DFT results

rocksalt ZnSe was studied in MACE-MPA-0 (machine-learned potential) (remark: doubtful: it includes the strain energy of another functional's geometry), where its formation energy from the elements equals -0.42 eV atom⁻¹. In the lab, ZnSe (F-43m) shows a formation enthalpy of -38 kcal/mol (298 K).
Within TM, eta-AuSn₄ in Ccce, no. 68 (initial space group Aea2) is found to have an electronic density of states near the Fermi level (within about 0.2 eV) of 0.440 states/eV per atom and a ΔE relative to Ccce of -0.060 meV per atom.
In4SiS4 in Cc (-1% uniaxial strain along [010]) was studied in GW (G₀W₀@PBEsol), where its computed Eg (direct) equals 0.895 eV.
BaC2 in C2/m was studied in GGA-PBEsol, where its V/N equals 22.5 Å³/atom.
Within GGA-PBEsol, MoPdS₄ in P2₁/c, no. 14 (in the unit cell of MoPdSe₄) is found to have an electronic density of states near the Fermi level (within about 0.4 eV) of 0.613 states/eV per atom.
Rb₃MnO₄ in I4̄2m, no. 121 (at 2 GPa) was studied in PBEsol+SOC, where its maximum atom-resolved spin moment equals 1.570 μ_B and its maximum magnitude of the site-projected orbital moment equals 0.033 μ_B.
Within r²SCAN, VAu₄ in C2/m, no. 12 (under biaxial strain of -2.4% in the (001) plane, other dimensions fixed) is found to have an electronic density of states near the Fermi level (within about 0.4 eV) of 0.464 states/eV per atom, a maximum atom-resolved spin moment of 2.346 μ_B, an energy relative to the unstrained structure of 21.11 meV per atom and a ⟨σ∥⟩ (tension positive) of -8.896 GPa. Measurements on unstrained VAu4 (I4/m) find an ordered moment of 1 μB (for V, pulsed-field magnetization).
Within HSE06+D3, COTe in R3m, no. 160 is found to have a V/N of 30.2 Å³/atom.
Within PET-MAD-S 1.6 (machine-learned potential), SnZn₄SeTe₄ in I4/mmm, no. 139 is found to have a V/N of 24.2 Å³/atom.
K₂TeBrCl₅ in I4mm, no. 107 (uniaxially strained by +2.4% along [100]) was studied in r²SCAN, where its computed VBM–CBM gap equals 2.50 eV.
Ti3VN4 in Cmmm was studied in rSCAN, where its electronic density of states near the Fermi level (within about 0.2 eV) equals 0.479 states/eV per atom.
Cu2In3Sn in Cmmm was studied in GGA-PBEsol (remark: without LO-TO splitting), where its ω_max(Γ) equals 154 cm^-1.